First-principles data

At the DFT-PBEsol level, monoclinic GeCSi6 [Pm, No. 6] shows a volume of 17 Å³/atom. At the DFT-r2SCAN level, tetragonal AgTlI2 [I4/mcm, No. 140] (under 4 GPa pressure) shows a volume of 30 Å³/atom. As measured, AgTlI2 (I4/mcm) at ambient pressure has a volume of 33.30 Å³/atom (diffraction). According to DFT-HSE06, cubic Cs2KCuF6 [Fm-3m, No. 225] has a volume of 18 Å³/atom. According to optB88-vdW, rhombohedral RhIn [R-3m, No. 166] has a volume of 17 Å³/atom. Experimentally, RhIn (Pm-3m) has a volume of 16.32 Å³/atom (diffraction). At the WC level, hexagonal diamond Sn [P63/mmc] (-1.5% biaxial strain in the (0001) plane) shows a volume of 35 Å³/atom. In the lab, unstrained Sn (I41/amd) shows a volume of 27.05 Å³/atom (diffraction). At the DFT-HSE06 level, cubic MgZrFe4 [F-43m, No. 216] shows a volume of 15 Å³/atom. At the DFT-r2SCAN level, orthorhombic HfTi2GeO8 [Immm, No. 71] shows a volume of 11 Å³/atom. At the DFT-PBEsol level, rhombohedral ordered MgS0.5Se0.25Te0.25 [R3m, No. 160] shows a volume of 26 Å³/atom. At the r2SCAN+D3(BJ) level, trigonal BaSi2 [P-3m1, No. 164] shows a volume of 25 Å³/atom. In the lab, it shows a volume of 25.20 Å³/atom (diffraction). At the DFT-PBEsol level, tetragonal Ba4PBiO [I4mm, No. 107] shows a volume of 34 Å³/atom. According to DFT-HSE06, tetragonal TaP [I4_1md, No. 109] has a volume of 16 Å³/atom. At the DFT-PBEsol level, tetragonal ordered K0.25Rb0.75SrBi [I4mm, No. 107] shows a volume of 46 Å³/atom. At the DFT (LDA) level, tetragonal Y2Sc2Si2N [I4/mmm, No. 139] shows a volume of 19 Å³/atom. According to HSE12+SOC, orthorhombic Cu2MgSiSe2Te2 [Fmm2, No. 42] has a volume of 25 Å³/atom. At the r2SCAN+D3(BJ)-ATM level, rhombohedral BaSiF6 [R-3, No. 148] shows a volume of 13 Å³/atom. As measured, BaSiF6 (R-3m) has a volume of 13.08 Å³/atom (diffraction). At the r2SCAN+rVV10 level, rhombohedral Pb7S2Se3Te2 [R3m, No. 160] shows a volume of 38 Å³/atom. At the PET-OMAD-S (machine-learned potential) level, monoclinic ordered InP0.4As0.4Sb0.2 [Cm, No. 8] (+1.6% [100] uniaxial strain) shows a volume of 28 Å³/atom. At the r2SCAN+rVV10 level, monoclinic Sr2CaWO6 [C2/m, No. 12] shows a volume of 14 Å³/atom. In experiments on Sr2CaWO6 (P21/c), the volume is 13.84 Å³/atom (293 K, diffraction). At the DFT-r2SCAN level, orthorhombic HfAl2 [Cmmm, No. 65] shows a volume of 17 Å³/atom. According to PBEsol+D3, Al (-1.2% [111] uniaxial strain) has a volume of 16 Å³/atom. When unstrained Al (Fm-3m) is measured, the volume is 16.60 Å³/atom (diffraction). According to r2SCAN+rVV10+SOC, tetragonal HfSb2 [P4/nmm, No. 129] has a volume of 24 Å³/atom. As measured, HfSb2 (Pnnm) has a volume of 24.00 Å³/atom (diffraction). At the DFT-HSE06 level, orthorhombic BaZnO2 [Cmcm, No. 63] shows a volume of 16 Å³/atom. Measurements on BaZnO2 (P3121) find a volume of 16.84 Å³/atom (diffraction). According to SevenNet-0 (machine-learned potential), tetragonal NaBaZr2O6 [P4/mmm, No. 123] has a volume of 15 Å³/atom. According to DFT-HSE06, tetragonal PtPd2Cd [P4/mmm, No. 123] has a volume of 16 Å³/atom.